S3 Se3 Sn2 Ti1 (P3m1), neutral S-on-Sn antisite defect (site 1 of 2), 36-atom host supercell; PBE+D3(BJ); mean radial displacement of the defect's first coordination shell (positive outward) -0.085 Å; maximum host-atom displacement 0.095 Å
Hg1 Mg1 Te3 Zn1 (Imm2), (100) surface plane, t_film = 8.9 Å; PBE (remark: doubtful: it includes the strain energy of another functional's geometry); surface energy per unit area 0.3 J/m2
Mo1 S2 Se2 W1 (P6̄m2), Re atom occupying a Mo lattice site, sublattice concentration 1/4; PBE (remark: doubtful: it includes the strain energy of another functional's geometry); substitution energy E_sub 1.7 eV
MoSTe (Cm), sheet, 1 layer; HSE06@PBE; calculated VBM–CBM gap 1.8 eV
Al1 As4 Ga1 In6 Sb4 (Pm); PBE (remark: doubtful: a reported test of magnetic order or of stability may not show what is said of it); ω_max(Γ) of the simulation cell 329.7 cm^-1
SnPbGe6Te8 (Cm); PBEsol; formation enthalpy -0.1 eV/atom
Ag2 Cu1 Sn1 (Pm), (010) surface plane, t_film = 11.5 Å; PBEsol; average nearest-neighbor distance 2.732 Å; height difference between the highest and lowest nuclei in the film 9.535 Å; shortest nearest-neighbor distance 2.621 Å
As4 Cd2 In1 V1 (I4̄), Tl atom occupying a Cd lattice site (site 2 of 2), sublattice concentration 1/8; PBEsol (remark: doubtful: it includes the strain energy of another functional's geometry); substitution energy E_sub 0.1 eV
C5 Hf2 Ta3 (Immm), (010) surface plane, t_film = 4.5 Å; PBEsol; surface energy per unit area 2.1 J/m2
HfN (I4/mmm), neutral H interstitial, under -1% of biaxial strain in the (001) plane, 32-atom cell, Hf-rich; PBEsol; defect formation enthalpy ΔH_f 1.5 eV
ordered Cd₀.₅Zn₀.₅Se (R3m), (112̄0) surface plane, t_film = 4.1 Å; HSE06@PBE; electron affinity (EA) 3.4 eV
Al1 B3 N4 (P6̄m2); rVV10 (remark: doubtful); c lattice constant 13.36 Å
chalcopyrite LiInTe2 (I-42d), neutral Te-on-In antisite, 32-atom cell, from the pure elements; LDA (remark: doubtful: it includes the strain energy of another functional's geometry); defect formation enthalpy ΔH_f 2.4 eV
Heusler TiCo2Sn (Fm-3m); PBE; length of lattice vector a 6.087 Å; theoretical density 8.376 g/cm³; average nearest-neighbor distance 2.636 Å; shortest nearest-neighbor distance 2.636 Å [experimental value: a = 6.076 Å, density 8.49 g/cm³ (AlCu2Mn type, X-ray density)]
ordered Ba₀.₅Sr₀.₅O (R3̄m), (112̄0) surface plane, t_film = 5.7 Å; PBE; electron affinity (EA) 1.7 eV
Mo1 Re1 S2 Se2 (Cm), two-dimensional (2D) nanosheet, 1 layer thick; optB88-vdW; DOS within ~0.2 eV of E_F 0.481 states/eV per atom
Cl12 Cs4 Ga2 Li1 Na1 (R3m); PBEsol; electron effective mass 0.75 m_e
ZnSe (zinc monoselenide), (110) surface plane, t_film = 8.1 Å; HSE06; electron affinity (EA) 3.5 eV [experimental value: electron affinity 4.12 eV ((110) face, photoemission ionisation energy minus band gap)]
Mo1 Pt1 Se3 Te1 (P3m1), neutral Te-on-Pt antisite defect, 24-atom host supercell; SCAN; DOS within ~0.4 eV of E_F 0.383 states/eV per atom
ordered Si₀.₅Ge₀.₅ (R3m), neutral Si self-interstitial, biaxial ε_∥ = +0.5% in (0001) ({111} in cubic indices), 32 atoms/cell; LDA; calculated E_LUMO − E_HOMO 0.000 eV
ordered MoGe₀.₅Si₁.₅ (Amm2), (010) surface plane, t_film = 4.6 Å; r2SCAN (remark: doubtful: it includes the strain energy of another functional's geometry); surface energy per unit area 2.1 J/m2
1T-hafnium(IV) selenide; PBE+D3(BJ); length of lattice vector a 3.716 Å; c lattice constant 6.066 Å [experimental value: a = 3.74, c = 6.14 Å (1T)]
CdZnO2 (R3m), (11-20) surface, 6.7 Å film; PBEsol; surface energy per unit area 0.7 J/m2
Li1 Pd2 Sn1 (Fm3̄m), (110) surface plane, t_film = 4.5 Å; PET-OMAD-S (machine-learned potential); surface energy per unit area 1.0 J/m2